Calculated properties

ZrN (Fm-3m), migration of the carbon interstitial, at the energy minimum C displaces one N atom and sits on its lattice site; r2SCAN (remark: not checked against measurements); migration barrier for diffusion in three dimensions (without zero-point energy) 2.20 eV; migration barrier for diffusion in three dimensions (with zero-point energy) 2.17 eV
clean (110)-oriented GaAs surface, C atom (bonded to 3 H and C) of intact adsorbed EtSH, at a coverage of 0.74/nm²; PBEsol ΔSCF on r2SCAN+rVV10 geometries (remark: its lab check passed, but had no case like this); core-level C 1s binding energy (from the vacuum level of the adsorbate-free surface, calibrated to one measured line) 290.30 eV
the aqueous cleavage of the Si-C bond of Si(OH)3-CH2CH2SiH3 (a cluster model of SiC or SiCO) by HF2⁻, 3 further explicit waters, etchant at 1 mol/L, direct path with no adduct; PBE0-D3(BJ)/SMD//B3LYP-D4 (remark: this method missed its lab check); Gibbs energy barrier at 25 °C (largest rise from the reactants or any minimum reached first) 162.6 kJ/mol; log10 of the Eyring rate per bond in s⁻¹ (25 °C, 1 mol/L of etchant) -15.7
the reaction SiH2F* → SiHF* + H* on Ir(111); RPBE//rev-vdW-DF2 (remark: not checked against measurements); reaction energy (each species adsorbed separately) -1.02 eV
oxygen vacancy after addition of 2 F in the near-interface region of Al<sub>2</sub>O<sub>3</sub> (amorphous) on In<sub>2</sub>O<sub>3</sub>(001) (bixbyite), 1.9 Å into the a-Al<sub>2</sub>O<sub>3</sub> from interface 1; HSE06 (remark: one site in one model; includes a wider rearrangement of the stack; a lower structure may be missing; not checked against measurements); binding energy (positive if bound) relative to 2 separate atoms of interstitial F 5.2 Å into the amorphous Al2O3 (Fermi level at the VBM of bixbyite In2O3) -1.52 eV; binding energy (positive if bound) relative to 2 separate atoms of interstitial F 5.2 Å into the amorphous Al2O3 (Fermi level at mid-gap of bixbyite In2O3) 1.19 eV; binding energy (positive if bound) relative to 2 separate atoms of interstitial F 5.2 Å into the amorphous Al2O3 (Fermi level at the CBM of bixbyite In2O3) 1.19 eV
amorphous HfO2 with 6.7 OH per nm², TiCl4 adsorbed, 1.19 nm² cell; transition-state theory on ωB97M-V//r2SCAN+rVV10 (remark: not checked against measurements; includes a surface proton's move; one patch of a glass that a learned potential made; the adsorbed molecule has a nearly broken bond); Arrhenius activation energy of molecular desorption (250 °C) 2.21 eV; log10 of the rate constant of molecular desorption in s⁻¹ (150 °C) -8.0; log10 of the rate constant of molecular desorption in s⁻¹ (250 °C) -2.9; log10 of the rate constant of molecular desorption in s⁻¹ (350 °C) 0.5; log10 of the rate constant of molecular desorption in s⁻¹ (450 °C) 2.9
amorphous phase of In-Ga-Zn-O with 3:1:1 cation stoichiometry, O atom (bonded to 3 In and 1 Ga; 2.87 Å from the defect) at an O vacancy (charge +2; the missing O was bonded to 4 In; nearest metals In at 2.4 Å, Ga at 2.4 Å, In at 2.6 Å, In at 2.7 Å and In at 2.7 Å); HSE06 on r2SCAN geometries (remark: such values missed their lab check; a learned potential made the glass; the structure isn't a minimum in HSE06); quadrupole coupling C_Q of ¹⁷O -2.06 MHz
wurtzite GaN alloyed with In at 8.33% of the cation sites, (0001) thin film under -1% biaxial strain, one quasirandom Ga<sub>44</sub>In<sub>4</sub>N<sub>48</sub> supercell; r2SCAN+rVV10 (remark: not checked against measurements); static permittivity perpendicular to c (at fixed strain) 9.55; static permittivity along c (at fixed strain) 10.74
gas-phase reaction AlEt3(NH3) → AlEt3 + NH3; ωB97M-V//PBE0-D3(BJ) (remark: this method missed its lab check); bond dissociation enthalpy at 298 K 98.4 kJ/mol; Gibbs energy of reaction at 298 K and 1 bar 56 kJ/mol; Gibbs energy of reaction at 500 K and 1 bar 27 kJ/mol; Gibbs energy of reaction at 700 K and 1 bar -1 kJ/mol
Cu<sub>2</sub>O(100) with bridging OH at an areal density of 5.6/nm², standing in for copper's native oxide, reaction O-H* + MoCl5 → O-MoCl4* + HCl at a full inhibitor layer of butylphosphonic acid (bound by BuPO3H2 + OH* → PC4H10O3* + H2O; 5.6 per nm²), less one molecule per cell,, 1.43 nm² periodic slab model; rev-vdW-DF2//r2SCAN+rVV10 (remark: not checked against measurements; a surface atom is drawn up, over an unknown barrier; the reference layer relaxed to a lower form); reaction energy (from the separated reactants to the separated products) 1.15 eV
B3 AlAs, Bi-for-Al substitution; DD-RSH-CAM (remark: spin-orbit coupling matters here, and is left out); transition level above valence band (+2/+1) 0.67 eV; transition level below conduction band (+2/+1) 1.57 eV; transition level above valence band (+1/0) 1.19 eV; transition level below conduction band (+1/0) 1.05 eV
defect complex of an oxygen vacancy and an added fluorine atom near the a-SiO<sub>2</sub>/a-InGaZnO<sub>4</sub> heterointerface (model 2), 5.7 Å into the a-SiO<sub>2</sub> from interface 1; HISS (remark: one site in one model; not checked against measurements); binding energy (positive if bound) relative to a free F atom (charge +1 before and after) 7.19 eV; binding energy (positive if bound) relative to a free F atom (charge 0 before and after) 3.75 eV; binding energy (positive if bound) relative to a free F atom (Fermi level at the VBM of amorphous InGaZnO4) 3.83 eV; binding energy (positive if bound) relative to a free F atom (Fermi level at mid-gap of amorphous InGaZnO4) 5.61 eV; binding energy (positive if bound) relative to a free F atom (Fermi level at the CBM of amorphous InGaZnO4) 4.49 eV
perovskite BaTiO3 with 7 Ca for Ba in 8 formula units, one quasi-random cell, stress-free, space group Pm; r2SCAN+rVV10 (remark: not checked against measurements); mean bond length of Ca 2.482 Å; shortest bond of Ca 2.311 Å; effective coordination number of Ca 7.7; largest displacement of Ca from its ideal site 0.46 Å; mean bond length of Ba 2.779 Å; shortest bond of Ba 2.655 Å
amorphous phase of In-Ga-Zn-O with 5:1:3 cation stoichiometry, O atom (neighbours Ga at 1.84 Å (which has 4 O), In at 2.19 Å (6 O), In at 2.28 Å (6 O), Zn at 2.35 Å (5 O); 2.68 Å from the defect) at an O vacancy (charge +2; the missing O was bonded to 2 In and 1 Zn; nearest metals Zn at 2.2 Å, In at 2.3 Å, In at 2.7 Å, Zn at 3.2 Å and In at 3.3 Å); LAK with a full core hole on r2SCAN geometries (remark: such values missed their lab check; a learned potential made the glass); shift of the onset of the O K-edge absorption (relative to the same atom without the defect) -0.16 eV; shift of the centroid of the O K-edge absorption (relative to the same atom without the defect) -0.17 eV
an isolated pair of neutral Ru atoms, lowest electronic state found; scalar-relativistic r2SCAN; energy of the next electron configuration found above the lowest (0.35 Å apart) 0.27 eV; energy of the next electron configuration found above the lowest (0.4 Å apart) 0.34 eV; energy of the next electron configuration found above the lowest (0.45 Å apart) 0.11 eV; energy of the next electron configuration found above the lowest (0.5 Å apart) 0.20 eV; energy of the next electron configuration found above the lowest (0.6 Å apart) 0.45 eV; energy of the next electron configuration found above the lowest (0.7 Å apart) 0.06 eV
α-quartz SiO<sub>2</sub> (P3<sub>2</sub>21), point defect Re<sub>Si</sub>, ground-state configuration in each charge state; HSE06 (remark: not checked against measurements); relaxation volume (charge +1, Fermi level at the valence band top) 6.2 Å³; relaxation volume (charge +1, Fermi level at the conduction band bottom) 23.0 Å³
P in place of one Si atom in the top plane of the Si/Ti-terminated C54-TiSi2(131) surface, lattice constants ordered a < b < c; rev-vdW-DF2 (remark: this method missed its lab check on pure metals); substitution energy (P taken from gaseous PH3 minus 3/2 H2, Si returned to solid Si) -1.20 eV; segregation energy (from the like site 4.6 Å deep, negative if this site is favored) -0.42 eV
L10 PtZn (P4/mmm); RPBE; lattice constant a 2.899 Å; lattice constant c 3.560 Å [lab value: a = 2.864, c = 3.51 Å (diffraction)]
gas-phase reaction ZnH(NH2) → Zn + NH3; PBE0-D3(BJ); magnitude of the transition state's imaginary frequency 1075 cm-1; Zn-H distance in the transition state (breaking bond) 1.631 Å; Zn-N distance in the transition state (breaking bond) 1.974 Å; N-H distance in the transition state (forming bond) 1.803 Å
adsorbed W(c-CCHCHCHCHCH)(C<sub>6</sub>H<sub>6</sub>) on W(110); rev-vdW-DF2; shortest bond from adsorbate W to surface W 2.48 Å; shortest bond from adsorbate C to surface W 2.16 Å; longest W-C bond length within the adsorbate 2.44 Å; longest C-C bond length within the adsorbate 1.52 Å
rutile GeO<sub>2</sub> (P4<sub>2</sub>/mnm), migration of the silicon interstitial, path: the lowest for long-range travel along one line, charge +4; HSE06 (remark: not checked against measurements); lowest principal value of the saddle's elastic dipole less the ground state's orientation average (positive if it expands the crystal) -1.2 eV; middle principal value of the saddle's elastic dipole less the ground state's orientation average (positive if it expands the crystal) -1.2 eV; highest principal value of the saddle's elastic dipole less the ground state's orientation average (positive if it expands the crystal) 0.0 eV
EtOH adsorbed on bare bixbyite In2O3(111), intact molecule, surface coverage 0.56 nm^-2; r2SCAN+rVV10; adsorption energy (negative if bound) -1.24 eV
gas-phase reaction H2O + Si(NH2)4 → NH3 + Si(OH)(NH2)3, second reactant: a molecular model of an amino group; surface modeled: silicon nitride; ωB97X-D3(BJ); H-O distance (reacting bond in the first reactant) 0.96 Å; H-O Mayer bond order (reacting bond in the first reactant) 1.00; Si-N distance (reacting bond in the second reactant) 1.72 Å; Si-N Mayer bond order (reacting bond in the second reactant) 1.18; Hirshfeld charge on the Si in the second reactant 0.46 e
complex of one oxygen vacancy and 2 hydrogen atoms near the a-Al<sub>2</sub>O<sub>3</sub>/a-InGaZn<sub>4</sub>O<sub>7</sub> interface, 5.2 Å into the a-Al<sub>2</sub>O<sub>3</sub> from interface 1; r2SCAN (remark: one site in one model; one charge is only metastable; includes a wider rearrangement of the stack; the same calculation in HSE06 missed its lab check); transition level above valence band of amorphous InGaZn4O7 (+2/0) 2.44 eV
bare (0001) face of ruthenium, reaction [C7H5O]* + Ru(EtCp)2 → EtCp* + [C7H5O]Ru(EtCp)* (Ru(EtCp)2 = bis(ethylcyclopentadienyl)ruthenium) at a full inhibitor layer of benzaldehyde (bound by benzaldehyde → C7H5O* + ½ H2; 2.5 per nm²), less one molecule per cell,, 1.57 nm² periodic slab model; r2SCAN+rVV10; Bader charge of the reacting O atom at the transition state -1.20 e
isolated slab with 6 metal-atom layers built from bulk antipolar Pbca Hf<sub>0.5</sub>Zr<sub>0.5</sub>O<sub>2</sub> in the (100) orientation, indices based on a 10.0 × 5.2 × 5.1 Å unit cell, layered Hf/Zr ordering, 2 adsorbed H<sub>2</sub>O per face, 27 Å² surface cell; one-shot HSE06 on r2SCAN+rVV10 orbitals and geometries (remark: the same calculation in r2SCAN+rVV10 missed its lab check); surface energy (mean of both faces, relative to the crystal and free H2O at 0 K) 0.0 J/m²; energy change from the bare film (per H2O taken up, negative if favorable) -1.558 eV
amorphous phase of In-Ga-Zn-O with 1:1:2 cation stoichiometry, pristine structure from quench run 5; r2SCAN ΔSCF (remark: such values missed their lab check; a learned potential made the glass); change in the mean binding-energy difference O 1s less In 3d (relative to crystalline In2O3) 0.22 eV; change in the mean binding-energy difference O 1s less Ga 2p (relative to crystalline β-Ga2O3) -0.24 eV; change in the mean binding-energy difference O 1s less Zn 2p (relative to crystalline ZnO) -0.32 eV
Sc-doped tetragonal (P42/nmc) HfO<sub>2</sub> with Sc on 6.25% of cation sites and compensating vacancies on 1.56% of O sites, epitaxial constraint: polar phase (111), biaxial strain -2%, orientation of lowest energy for this phase, 1 SQS, Hf<sub>30</sub>Sc<sub>2</sub>O<sub>63</sub>; r2SCAN (remark: not checked against measurements; the tetragonal cell is distorted, and is tetragonal only on average); calculated band gap (counting any defect levels) 4.4 eV
amorphous InZnO_x (In/Zn = 1/5), Zn atom (bonded to 4 O; 3.57 Å from the defect) at an O vacancy (charge 0; the missing O was bonded to 1 In and 3 Zn; nearest metals Zn at 1.6 Å, Zn at 1.7 Å, In at 2.2 Å, Zn at 2.6 Å and Zn at 3.1 Å); HSE06 on r2SCAN geometries (remark: such values missed their lab check; a learned potential made the glass; the sign means little, as η is near 1); quadrupole coupling C_Q of ⁶⁷Zn -16.4 MHz
silicon (111) with a full monolayer of CH<sub>3</sub>, one on each top-layer atom, etch step (*Si)3Si(CH3) + HF(g) → (*Si)3SiF + CH4(g) (HF replacing CH3), lateral cell size: 1.15 nm²; transition-state theory on HSE06-D3(BJ)//r2SCAN+rVV10 with a ωB97M-V cluster correction (remark: r2SCAN+rVV10 missed its lab check on barriers); log10 of the rate of crossing the barrier in s⁻¹ (from the gas at 1 Torr, per free site, 25 °C) -30.3; log10 of the rate of crossing the barrier in s⁻¹ (from the gas at 1 Torr, per free site, 250 °C) -16.0; log10 of the rate of crossing the barrier in s⁻¹ (from the gas at 1 Torr, per free site, 600 °C) -8.3
Si<sub>0.5</sub>Ge<sub>0.5</sub>(100)-(2×1) with the dangling bond of each dimer atom saturated by one H, reaction Ge2H6 → GeH3* + GeH3* (opening one of the surface's Si-Ge bonds), 1.22 nm² slab cell, gas phase at 10 Pa; transition-state theory on HSE06-D3(BJ)//r2SCAN+rVV10 (remark: r2SCAN+rVV10 missed its lab check on sticking probabilities; a lower path may exist; one random arrangement of the alloy; the product can fall back, so it assumes a further step that takes 1 s; with estimated vibrations); log10 of the net rate per site in s⁻¹, ignoring competing reactions (150 °C) -24.2; log10 of the net rate per site in s⁻¹, ignoring competing reactions (250 °C) -21.9; log10 of the net rate per site in s⁻¹, ignoring competing reactions (350 °C) -20.4; log10 of the net rate per site in s⁻¹, ignoring competing reactions (450 °C) -19.3
(0001) surface of β-Si<sub>3</sub>N<sub>4</sub> with 6.0 OH and 6.0 NH groups per square nanometre, reaction O-H* + Mo(C6H6)2 → O-Mo(C6H6)(C6H6·H)*, 1.50 nm² periodic slab model; ωB97M-V//r2SCAN+rVV10 (remark: not checked against measurements; a structure isn't fully relaxed; the slab has a lower form); reaction energy (from the separated reactants to the adsorbed products) -0.30 eV